Computed values

At the r2SCAN level, Y$_2$Tl (P6$_3$/mmc, #194) shows a magnetic moment of 0.32 Bohr magnetons per atom.

At the rev-vdW-DF2 level, GeHF$_3$ (R3m, #160) shows a magnetic moment of 0.00 Bohr magnetons per atom.

At the PBE level, RhBe4B (R3m) shows a magnetic moment of 0.00 Bohr magnetons per atom.

At the r2SCAN level, NaHfON (P3m1) shows a magnetic moment of 0.00 Bohr magnetons per atom.

At the PBE level, K$_2$Mn$_3$S$_4$ (P2/c, #13) shows a magnetic moment of 0.00 Bohr magnetons per atom.

According to PBE, Mn$_3$Co$_3$SiAs$_2$ (P$\bar{6}$2m, #189) has a magnetic moment of 1.17 Bohr magnetons per atom.

At the r2SCAN level, LiMgRhAu (F$\bar{4}$3m, #216) shows a magnetic moment of 0.00 Bohr magnetons per atom.

At the r2SCAN level, HfVO$_4$ (Imma, #74) shows a magnetic moment of 0.00 Bohr magnetons per atom.

At the r2SCAN+rVV10 level, LiHgCl$_3$ (I$\bar{4}$m2, #119) shows a magnetic moment of 0.00 Bohr magnetons per atom.

At the r2SCAN level, Zn$_3$MnS$_4$ (Pmc2$_1$, #26) shows a magnetic moment of 0.00 Bohr magnetons per atom.

At the HSE06+D3 level, Hg$_3$(AsO$_4$)I (Pc, #7) shows a magnetic moment of 0.00 Bohr magnetons per atom.

According to r2SCAN, KAg$_2$FeV$_2$O$_8$ (P$\bar{3}$, #147) has a magnetic moment of 0.00 Bohr magnetons per atom.

According to HSEsol, caesium silver antimony chloride double perovskite has a magnetic moment of 0.00 Bohr magnetons per atom.

According to r2SCAN, rutile ruthenia has a magnetic moment of 0.00 Bohr magnetons per atom.

At the HSEsol level, Cs2TiS3 (Cmcm) shows a magnetic moment of 0.00 Bohr magnetons per atom.

At the r2SCAN level, CeScAs (I4/mmm) shows a magnetic moment of 0.92 Bohr magnetons per atom.

According to r2SCAN, TiNb$_6$Be (Pm$\bar{3}$, #200) has a magnetic moment of 0.00 Bohr magnetons per atom.

According to r2SCAN, TlAuSe2 (P4/mbm) has a magnetic moment of 0.00 Bohr magnetons per atom.

According to r2SCAN, LiMg2AlS4 (Pmn21) has a magnetic moment of 0.00 Bohr magnetons per atom.

At the PBE level, BaTa$_2$O$_6$ (barium metatantalate) (Pbam, #55) shows a magnetic moment of 0.00 Bohr magnetons per atom.

According to PBE+D3, AgSe$_2$O$_5$ (C2/c, #15) (remark: the magnetic order is undecided) has a magnetic moment of 0.00 Bohr magnetons per atom.

According to r2SCAN, ThMn$_2$AlGe (I4mm, #107) has a magnetic moment of 0.00 Bohr magnetons per atom.

According to r2SCAN, WOsB4 (P-6m2) has a magnetic moment of 0.00 Bohr magnetons per atom.

At the r2SCAN level, inverse spinel nickel manganite (P4$_1$22, #91) shows a magnetic moment of 0.86 Bohr magnetons per atom. Experimentally, NiMn2O4 (spinel, Fd-3m) has a saturation moment per atom of 0.25 μB.

According to r2SCAN+rVV10, Cs$_2$Zn$_3$S$_4$ (Ibam, #72) has a magnetic moment of 0.00 Bohr magnetons per atom.

At the PBE level, MgCu4Sn-type YMgNi$_4$ shows a magnetic moment of 0.00 Bohr magnetons per atom.

At the r2SCAN level, SrYSi4 (I-4m2) shows a magnetic moment of 0.00 Bohr magnetons per atom.

According to r2SCAN+rVV10, C1b MnPtSn has a magnetic moment of 1.31 Bohr magnetons per atom. In the lab, MnPtSn (F-43m) shows a net moment of 1.14 μB/atom.

At the r2SCAN level, RbAg$_3$S$_2$ (C2/m, #12) shows a magnetic moment of 0.00 Bohr magnetons per atom.

At the r2SCAN+rVV10 level, LiBaSb (P6$_3$/mmc, #194) shows a magnetic moment of 0.00 Bohr magnetons per atom.

According to r2SCAN, KGaTe$_2$ (I$\bar{4}$2d, #122) has a magnetic moment of 0.00 Bohr magnetons per atom.

At the r2SCAN+rVV10 level, LaAc$_2$O$_4$Br (P4/mmm, #123) shows a magnetic moment of 0.00 Bohr magnetons per atom.